DFT results

r2SCAN+rVV10 predicts that Pb3SnS4 in Amm2 (+1.6% biaxial strain in the (001) plane) has a lowest Γ-point phonon frequency excluding acoustic modes (imaginary reported as negative) of -74.06 cm⁻¹.
GFN1-xTB (tight binding) gives SiGe in Fmmm a lowest Γ-point phonon frequency excluding acoustic modes (imaginary reported as negative) of 86.24 cm⁻¹.
PET-OMat-S (machine-learned potential) predicts that SnGa₂Ni₂ in P3̄m1 has a lowest Γ-point phonon frequency excluding acoustic modes (imaginary reported as negative) of 76.45 cm⁻¹.
PET-OMAD-S+D3(BJ) (machine-learned potential) predicts that H₃F₂ in P1 (at 6 GPa) has a lowest Γ-point phonon frequency excluding acoustic modes (imaginary reported as negative) of 86.31 cm⁻¹.
DFT (LDA) gives niobium monotelluride (NbTe) in P6̄m2 a lowest Γ-point phonon frequency excluding acoustic modes (imaginary reported as negative) of 234.6 cm⁻¹.
DFT-r2SCAN predicts that KBeN in Cmce has a lowest Γ-point phonon frequency excluding acoustic modes (imaginary reported as negative) of 82.21 cm⁻¹, a directionally averaged lattice thermal conductivity κL at 300 K of 8.529 W/m·K and a Tr(κL)/3 at 300 K with zero isotopic mass variance of 8.594 W/m·K.
DFT-r2SCAN gives HfZrCo2As2 in P-4m2 a lowest Γ-point phonon frequency excluding acoustic modes (imaginary reported as negative) of 123.1 cm⁻¹.
MACE-MPA-0 (machine-learned potential) gives Ca3Ru2Au in P4/mmm a lowest Γ-point phonon frequency excluding acoustic modes (imaginary reported as negative) of 49.24 cm⁻¹.
DFT-r2SCAN gives In₄P₃Sb in Pmm2 (on the lattice of In4As3Sb) a lowest Γ-point phonon frequency excluding acoustic modes (imaginary reported as negative) of 50.88 cm⁻¹.
DFT-r2SCAN predicts that ferruccite (NaBF4) in Cmcm (at 1.5 GPa) has a lowest Γ-point phonon frequency excluding acoustic modes (imaginary reported as negative) of 37.72 cm⁻¹.
HISS predicts that SrBaNa₂As₂ in P4̄m2 has a lowest Γ-point phonon frequency excluding acoustic modes (imaginary reported as negative) of 61.95 cm⁻¹.
DFT-PBEsol gives NiCoZrSi₂ in I4̄m2 a lowest Γ-point phonon frequency excluding acoustic modes (imaginary reported as negative) of 173.3 cm⁻¹.
PET-OMAD-S (machine-learned potential) gives Mg3Pd2Cu in P4/mmm a lowest Γ-point phonon frequency excluding acoustic modes (imaginary reported as negative) of 91.21 cm⁻¹.
DFT-PBEsol gives A-type Y2O3 in P-3m1 a lowest Γ-point phonon frequency excluding acoustic modes (imaginary reported as negative) of 140.2 cm⁻¹.
Measurements on TiO2 (I41/amd) find a thermal conductivity of 13.9 W/(m K) (film, 345 nm, in the basal plane, 295 K, beam-offset time-domain thermoreflectance) and a thermal conductivity of 4.3 W/(m K) (film, 345 nm, along c, 295 K, time-domain thermoreflectance). Measurements on TiO2 (anatase, I41/amd) find a thermal conductivity of 5.7 W/(m K) (300 nm polycrystalline sputtered film, through-thickness, electrical conductivity below 3 S/m, pulsed light heating thermoreflectance). PET-OMAD-S (machine-learned potential) predicts that anatase (titania) (-0.8% uniaxial strain along [001]) has a lowest Γ-point phonon frequency excluding acoustic modes (imaginary reported as negative) of 123.1 cm⁻¹, a directionally averaged lattice thermal conductivity κL at 300 K of 9.253 W/m·K, a phonon thermal conductivity perpendicular to the c-axis at 300 K of 11.15 W/m·K, a c-axis phonon thermal conductivity κph at T = 300 K of 5.449 W/m·K and a Tr(κL)/3 at 300 K with zero isotopic mass variance of 9.280 W/m·K.
DFT-HSE06 predicts that VRu2Zn in P4/mmm (-1% uniaxial strain along [110]) has a lowest Γ-point phonon frequency excluding acoustic modes (imaginary reported as negative) of 88.75 cm⁻¹.